* Ga2TeSe in P3m1, +1.6% uniaxial strain along [11-20]: HSE06@PBE calculated smallest direct gap 0.315 eV [experiment: GaTe0.5Se0.5 (alloy, monoclinic, C2/m): band gap = 1.8 eV (nanostructure, photoluminescence)]
* Se in P3₁21, +2% uniaxial deformation along [0001]: r²SCAN+D3(BJ) calculated smallest direct gap 0.449 eV [experiment: unstrained Se (P3221): smallest direct gap = 1.95 eV (at an unstated temperature)]
* tetragonal O₃PbTi in P4mm: DFT-HSE06 calculated smallest direct gap 3.693 eV
* CdSSeZn in P3m1, +3.6% uniaxial deformation along [0001]: LAK calculated smallest direct gap 1.334 eV [experiment: Cd0.5Zn0.5S0.5Se0.5 (wurtzite, P63mc): band gap = 2.45 eV (film, 300 K, optical transmission)]
* HfO₄Zr in I4̄m2, +3% biaxial strain in (001), no Poisson relaxation: HSE06@PBE calculated smallest direct gap 6.021 eV
* Al₂GaInSb₄ in P3m1, (0001) in-plane biaxial strain of -1%: DFT-r2SCAN calculated smallest direct gap 0.442 eV
* MoS₃TeW in P3m1, (0001) in-plane biaxial strain of +2%: DFT-r2SCAN calculated smallest direct gap 1.012 eV
* BeGa₂O₄ in P2₁/m, (001) in-plane biaxial strain of +2.4%: HSE06@PBE calculated smallest direct gap 4.305 eV
* RbLuF4 in R-3m: PBE0@PBE calculated smallest direct gap 10.51 eV
* Pb7S5Te2 in C2/m: DFT-PBEsol calculated smallest direct gap 0.239 eV
* LaLuO3 in P3m1: DFT-r2SCAN calculated smallest direct gap 4.895 eV [experiment: LaLuO3 (perovskite, Pnma): optical gap = 5.6 eV]
* Al₂GaSb₃ in Imm2: DFT-PBE calculated smallest direct gap 0.711 eV
* B2NAs in P-4m2, -1.5% uniaxial strain along [001], other dimensions held: HSEsol calculated smallest direct gap 0.610 eV
* Sn3Ge3N8 in R3, +1.6% biaxial strain in the (0001) plane: HSE06@PBE calculated smallest direct gap 0.993 eV
* monoclinic NbO₄Y, +0.75% uniaxial deformation along [001]: DFT-PBEsol calculated smallest direct gap 3.751 eV [experiment: unstrained NbO4Y (monoclinic fergusonite, C2/c): band gap = 4.55 eV (powder, UV-vis diffuse reflectance)]
* MoSTe in R3m: HSEsol calculated smallest direct gap 1.821 eV
* C₆Si₅Sn in P3m1: HSE06@PBE calculated smallest direct gap 3.369 eV
* Al₄S₃Se in P3m1: optB88-vdW calculated smallest direct gap 2.468 eV
* Al₂AsSb in R3m: HSE06@PBE calculated smallest direct gap 1.115 eV
* Cs₃Nb₂O₉Ta in Cm, cell parameters taken from Rb₃TaNb₂O₉: DFT-PBEsol calculated smallest direct gap 2.300 eV
* O₂PbSeZr in P4/mmm, at a pressure of 5 GPa: DFT-PBEsol calculated smallest direct gap 0.922 eV
* Sn2F3I in Cmcm, +0.5% uniaxial strain along [100]: RPBE calculated smallest direct gap 2.573 eV
* Ba₂Bi₂O₅ in P2₁/c: WC calculated smallest direct gap 2.064 eV
* SSe₅Sn₃ in P3m1, (0001) in-plane biaxial strain of +2%: PBE+D3(BJ) calculated smallest direct gap 0.431 eV [experiment: unstrained SSe5Sn3 (alloy, P-3m1): optical gap = 1.41 eV (300 K, piezoreflectance)]